AlCoTa4 (space group P4/mcc), (110) surface plane, film thickness 8.8 Å by r2SCAN → vacuum work function 4.0 eV
IrBaGe (space group P4/nmm), (100) surface plane, film thickness 8.4 Å by r2SCAN → E_surf 0.8 J m⁻²
Ni2WNbGe2 (space group Pmn21) by r2SCAN → formation energy -0.3 eV atom⁻¹
Sc3Sb2Te (space group P63/mmc), Te_Sc[0] center (next to 6 Sb), 48 atoms/cell by r2SCAN → electronic density of states near the Fermi level (within about 0.4 eV) 0.526 states/eV per atom
InSe (space group Pmmn), Cd substituting for In (6-fold site), 1 in 12 by r²SCAN+rVV10 → electronic density of states near the Fermi level (within about 0.4 eV) 0.120 states/eV per atom
Co8Ir2AlTi (space group P-4m2) by PBEsol → V/N 12 A^3/atom
Ga2Zn2Pt2Mg (space group R-3m) by HSE06 → electronic density of states near the Fermi level (within about 0.4 eV) 0.215 states/eV per atom
Ir2RuY4 (space group R-3m), Y_Ir[0] center, 28 atoms/cell by r2SCAN → electronic density of states near the Fermi level (within about 0.4 eV) 0.560 states/eV per atom
GaPt9Mg2 (space group P4/mmm), Ga_Mg[0] center, 24-atom cell, chemical potentials of the pure elements by r2SCAN → ΔE_f 0.7 eV
Sn2Ga3NiY3 (space group P31m), Y_Ga[0] center, 27-atom cell, chemical potentials of the pure elements by r²SCAN+SOC (remark: doubtful: it includes the strain energy of another functional's geometry) → ΔE_f 0.5 eV
ZnNiRhTa (space group I-4m2), Nb_Ta center, 1 in every 8 substituted by HISS (remark: doubtful: the average over energy may be far from the value at the Fermi level itself, and can even change the other way) → electronic density of states near the Fermi level (within about 0.4 eV) 0.222 states/eV per atom
MgBiO3 (space group R3) by HSE06 → calculated largest spacing between adjacent energy levels near the Fermi level 2.160 eV, calculated occupied-unoccupied gap 2.160 eV
Au3TlO6 (space group C2/m), Mn_Au center (site 2 of 2), 1 in every 9 substituted by r²SCAN+rVV10 → substitution energy -4.4 eV
PbN3Cl (space group P21/m), Va_N[0] center (site 3 of 3), 40-atom cell, chemical potentials of the pure elements by r2SCAN → ΔE_f 0.2 eV
low-temperature CrI3, 2D sheet, 2 ML by vdW-DF2 → maximum local spin moment 3.072 Bohr magnetons
Rh5Cr2, (001)-oriented film, t_film ≈ 10 Å, surface ∥ parent {11-23}_hex, Au replacing the outermost Rh by N12 (remark: doubtful) → electronic density of states near the Fermi level (within about 0.2 eV) 1.227 states/eV per atom, DOS spin polarization near E_F 5.46 %, maximum local spin moment 2.514 Bohr magnetons
Co5Fe2Si (space group Pbam) by r2SCAN → electronic density of states near the Fermi level (within about 0.4 eV) 0.587 states/eV per atom, DOS spin polarization near E_F -40.98 %, maximum local spin moment 2.997 Bohr magnetons
AuZr2B2 (space group Cmmm), (110) surface plane, film thickness 9.1 Å by optB88-vdW → electronic density of states near the Fermi level (within about 0.2 eV) 0.636 states/eV per atom
Rh6In3B2Sn2 (space group P-62m), In_Rh[0] center, 26-atom cell, chemical potentials of the pure elements by PBEsol → ΔE_f 1.6 eV
TaKO3 (space group R-3) by PET-OMAD-S+D3(BJ) (machine-learned potential) → V/N 15 A^3/atom; vs expt.: TaKO3 (Pm-3m): volume 12.69 Å³/atom (298 K, diffraction)
Sn2InSbTe5 (space group Cmc21), sheet, 1 layer by rVV10 → energy of cleavage 0.7 J m⁻²
InCuAu3 (space group Pmmn), (001) surface plane, film thickness 15.6 Å by r²SCAN+SOC → electronic density of states near the Fermi level (within about 0.2 eV) 0.418 states/eV per atom
Al6NiCu4Co (space group P2/m) by r2SCAN → average distance between Co and its 8 nearest neighbours 2.480 angstrom, average distance between Cu and its 8 nearest neighbours 2.538 angstrom
Ca3IrAl3Si2 (space group P-62m) by rVV10 → V/N 20 A^3/atom